Calculated properties

[HSE06@PBE] ordered Sn₀.₁₂₅Si₀.₃₇₅Ge₀.₅ (P4̄3m), neutral Sn antisite on the Si site (Sn(Si)), 32-atom cell: calculated widest band gap in the vicinity of the Fermi level = 0.751 eV, calculated E_LUMO − E_HOMO = 0.751 eV
[DFT-HSE06] ordered Mg₀.₅Zn₀.₅O (P3m1), neutral Zn vacancy (V(Zn)), 36-atom cell: calculated widest band gap in the vicinity of the Fermi level = 2.595 eV, calculated E_LUMO − E_HOMO = 0.029 eV, net spin magnetization integrated over the cell = 2 Bohr magnetons, maximum local spin moment = 0.380 Bohr magnetons; vs expt.: Mg0.5Zn0.5O (alloy, P63mc): band gap 4.5 eV (film)
[PBE0] In₂GaAlS₆ (R3) (remark: doubtful): calculated widest band gap in the vicinity of the Fermi level = 2.889 eV, calculated E_LUMO − E_HOMO = 2.889 eV
[DFT-r2SCAN] MgMnO₃ ilmenite, neutral Mg vacancy (V(Mg)), 40-atom cell: calculated widest band gap in the vicinity of the Fermi level = 2.112 eV, calculated E_LUMO − E_HOMO = 0.145 eV
[DFT (LDA)] Sc₂InAlO₆ (R3), neutral interstitial H atom (Hᵢ), 40-atom cell: calculated widest band gap in the vicinity of the Fermi level = 3.301 eV, calculated E_LUMO − E_HOMO = 0.000 eV
[DFT-r2SCAN] In₃AlP₂As₂ (Pmm2): calculated widest band gap in the vicinity of the Fermi level = 1.035 eV, calculated E_LUMO − E_HOMO = 1.035 eV
[PBE+D3(BJ)] ordered In₀.₇₅Ga₀.₂₅Se (P3m1): calculated widest band gap in the vicinity of the Fermi level = 0.235 eV, calculated E_LUMO − E_HOMO = 0.235 eV
[DFT-HSE06] LiMnNbO₄ (P4₃22), substitutional N on the O site (N(O)) (site 1 of 2), 1 in 16 (remark: doubtful): calculated widest band gap in the vicinity of the Fermi level = 1.299 eV
[PBE0@PBE] A-type yttrium oxide, under +1% of biaxial strain in the (0001) plane: calculated widest band gap in the vicinity of the Fermi level = 6.579 eV, calculated E_LUMO − E_HOMO = 6.579 eV; vs expt.: unstrained Y2O3 (Ia-3): band gap 5.6 eV (approximate value)
[HSE06@PBE] GeSiN₂O (Cm), neutral N vacancy (V(N)) (next to 2 Ge and 1 Si), 30-atom cell: calculated widest band gap in the vicinity of the Fermi level = 1.931 eV, calculated E_LUMO − E_HOMO = 1.108 eV, net spin magnetization integrated over the cell = 1 Bohr magnetons, maximum local spin moment = 0.119 Bohr magnetons
[DFT-PBEsol] NiO (R-3m): calculated widest band gap in the vicinity of the Fermi level = 0.699 eV, calculated E_LUMO − E_HOMO = 0.699 eV; vs expt.: band gap 4.0 eV (powder, O K-edge x-ray emission and absorption)
[HSE06@PBE] 2H-molybdenum ditelluride (P6₃/mmc), neutral Te vacancy (V(Te)), under -2% of biaxial strain in the (0001) plane, 24-atom cell: calculated widest band gap in the vicinity of the Fermi level = 0.675 eV, calculated E_LUMO − E_HOMO = 0.675 eV; vs expt.: undoped MoTe2 (2H, P63/mmc): band gap 1.0 eV
[optB88-vdW] m-zirconia: calculated widest band gap in the vicinity of the Fermi level = 3.657 eV, calculated E_LUMO − E_HOMO = 3.657 eV; vs expt.: band gap 5.5 eV
[optB86b-vdW] 4H-SiC (P63mc), neutral C vacancy (site 2 of 2), 32-atom cell: calculated widest band gap in the vicinity of the Fermi level = 0.610 eV, calculated E_LUMO − E_HOMO = 0.000 eV; vs expt.: undoped SiC (4H, P63mc): band gap 3.23 eV (300 K)
[DFT-PBEsol] barium aluminum tantalate (P4/mmm): calculated widest band gap in the vicinity of the Fermi level = 0.783 eV, calculated E_LUMO − E_HOMO = 0.783 eV
[DFT-PBEsol] Pb₆SiO₈ (P6₃mc): calculated widest band gap in the vicinity of the Fermi level = 2.283 eV, calculated E_LUMO − E_HOMO = 2.283 eV